Simulation summary

Calculations on B1 Fe1 Ni1 in Fmmm, #69 with DFT (PBEsol) yield a lattice constant a of 4.148 Å, a lattice constant b of 6.969 Å, a lattice constant c of 7.123 Å, a density of 8.088 g/cm³, a mean distance to the nearest neighbour of 2.108 Å and a shortest distance from Ni to its first shell of neighbours of 2.111 Å.

Calculations on C2 Si1 Ta1 in P3m1, #156 with PET-OMAD-S (machine-learned potential) (remark: without LO-TO splitting) yield a top optical phonon of 828 cm⁻¹.

Calculations on C1 Ge1 O4 in P2, #3 with SevenNet-0 (machine-learned potential) yield a bulk modulus of 76 GPa.

With WC, we obtain for C1 Hf1 N2 Ti2 in P3m1, #156 a density of states within about 0.2 eV of the Fermi level of 0.371 states/eV per atom.

With DFT (PBE), we obtain for Ba2 Nb1 O6 Pb1 in P4/mmm, #123 a density of 6.971 g/cm³, a mean distance to the nearest neighbour of 2.255 Å, a lattice constant a of 4.278 Å, a lattice constant c of 8.731 Å and a mean distance from the Nb site to its 6 nearest neighbours of 2.069 Å.

With DFT (PBEsol), we obtain for Zn3PAs in Cmme (at 8 GPa) a volume of 17.2 Å³ per atom.

With vdW-DF2, we obtain for Ag2Sb2S3Te3 in Cm (remark: doubtful) a density of states within about 0.2 eV of the Fermi level of 0.385 states/eV per atom.

Experiment gives SrHfO3 (Pnma) a band gap of 6.1 eV (film, spectroscopic ellipsometry). Calculations on cubic perovskite strontium hafnate with r2SCAN meta-GGA yield a calculated smallest direct gap of 4.588 eV.

As measured, BaCO3 (Pnma) has a density of 4.3 g/cm³ (synthetic) and a = 6.434, b = 5.316, c = 8.906 Å (diffraction, on the paper's own axes). With DFT (PBE), we obtain for BaCO3 in Pnma a density of 3.792 g/cm³, a mean distance to the nearest neighbour of 1.574 Å, a lattice constant a of 7.673 Å, a lattice constant b of 9.492 Å, a lattice constant c of 4.746 Å and a mean distance from the Ba site to its 6 nearest neighbours of 2.730 Å.

With DFT (PBEsol), we obtain for an atomically thin sheet of Al1 Te4 V1 (biaxially strained in plane by -1.6%) a mean distance to the nearest neighbour of 2.702 Å, a height between the outermost atoms of 3.557 Å, a shortest distance from V to its first shell of neighbours of 2.662 Å and a longest distance from V to its first shell of neighbours of 2.733 Å.

With DFT-LDA, we obtain for Ir1 Ru1 Se4 in P2/m, #10 (remark: doubtful: it includes the strain energy of another functional's geometry) an energy of formation of -0.16 eV per atom.

Calculations on Cd2 S3 Se1 Sn2 in Cm, #8 with DFT (PBEsol) yield a lattice constant a of 13.09 Å, a lattice constant b of 4.011 Å, a lattice constant c of 6.939 Å, a density of 5.905 g/cm³, a mean distance to the nearest neighbour of 2.719 Å and a β of the conventional cell of 100.3 °.

With rigid-ion Morse (force field), we obtain for rutile-type zirconia (under biaxial strain of -2.25% in the (001) plane, other dimensions fixed) an energy relative to the unstrained cell of 25.19 meV/atom and a mean in-plane stress, positive in tension of -14.82 GPa.

Calculations on Ca3La3Sn2 in Pmmm with DFT (PBEsol) yield a volume of 30.7 Å³ per atom.

Calculations on an atomically thin sheet of antimony telluride (biaxially strained in plane by -0.5%) with HSE06@PBE yield an ionization potential of 4.82 eV.

With DFT (PBEsol), we obtain for SnSiO4 in Pc a mean electron mass of 0.62 electron masses.

Calculations on ScTaMn4 in P-6m2 (+1.6% biaxial strain in the (0001) plane) with PET-OMat-S (machine-learned potential) yield an energy relative to the unstrained cell of 4.967 meV/atom and a mean in-plane stress, positive in tension of 3.496 GPa.

With DFT (PBEsol), we obtain for hafnium titanate in C2/m, #12 a volume of 13.1 Å³ per atom.

With r2SCAN meta-GGA, we obtain for Ag1 Au3 Pd2 in C2/m, #12 (under biaxial strain of +1% in the (001) plane, other dimensions fixed) a mean distance to the nearest neighbour of 2.854 Å, a shortest distance from Au to its first shell of neighbours of 2.851 Å and a longest distance from Au to its first shell of neighbours of 2.949 Å.

With DFT-LDA, we obtain for Re2S3Se in P3m1 a volume of 16.8 Å³ per atom.

With optB88-vdW, we obtain for Al1 Cr2 N3 Ti2 in P6_3mc, #186 (-1.5% isotropic strain within the (0001) plane) (remark: doubtful: a reported test of magnetic order or of stability may not show what is said of it) a net moment of 0.45 μB per atom.

Calculations on C3 Si2 in R3m, #160 (-1% isotropic strain within the (11-20) plane) with DFT-LDA yield an energy relative to the unstrained cell of 3.548 meV/atom and a mean in-plane stress, positive in tension of -6.137 GPa.

Calculations on La1 O9 Ta3 in C2/m, #12 with HSE06@PBE yield a calculated smallest direct gap of 4.353 eV.

Calculations on C3 Ge3 Si5 Ta1 in Pm, #6 with WC yield a density of states within about 0.4 eV of the Fermi level of 0.306 states/eV per atom.

Calculations on an atomically thin sheet of Hf2 Se8 Sn1 Zr1 (biaxially strained in plane by +0.5%) with DFT (PBEsol) yield a work function of 5.72 eV.

Calculations on In2 Se1 Te1 in P4/mmm, #123 (under 3 GPa pressure) with r2SCAN meta-GGA (remark: doubtful: the k-mesh, or the interpolation on it, may be too coarse) yield a density of states within about 0.2 eV of the Fermi level of 0.443 states/eV per atom and a mean Fermi velocity of 7.257 10⁵ m/s.

Calculations on B1 Sc3 Sn1 in Pm-3m, #221 (at the lattice parameters of Sc3BPb) with DFT (PBE) yield a shear modulus (Hill average) of 66.02 GPa, a Young's modulus (Hill average) of 154.1 GPa, an elastic constant C11 of 183.0 GPa, an elastic constant C12 of 24.29 GPa, an elastic constant C44 of 58.38 GPa and a Poisson's ratio (Hill average) of 0.167.

Calculations on Ga2 In6 Se5 Te3 in Pm, #6 (+2% isotropic strain within the (001) plane) with r²SCAN+D3(BJ) yield a lattice constant a of 7.194 Å, a lattice constant b of 4.141 Å, a lattice constant c of 16.91 Å, a density of 5.294 g/cm³, a mean distance to the nearest neighbour of 2.651 Å and a shortest distance from Ga to its first shell of neighbours of 2.522 Å.

Calculations on Hf3 N8 Zr5 in P-6m2, #187 with PW91 yield a calculated band gap of 0.00 eV.

Calculations on C1 Ge1 Sn2 in P3m1, #156 with DFT (PBE) yield a density of 5.885 g/cm³, a mean distance to the nearest neighbour of 2.369 Å, a lattice constant a of 3.974 Å and a lattice constant c of 13.29 Å.

Calculations on Ag1 Zr3 in Pm-3m, #221 (-0.5% isotropic strain within the (001) plane) with EAM (force field) (remark: without LO-TO splitting) yield a top optical phonon of 199 cm⁻¹.

Calculations on Ge2 Ti1 Zr1 in Amm2, #38 (at the lattice parameters of TiTaGe2) with r²SCAN+rVV10 yield a density of states at the Fermi level of 0.719 states/eV per atom and a mean Fermi velocity of 4.111 10⁵ m/s.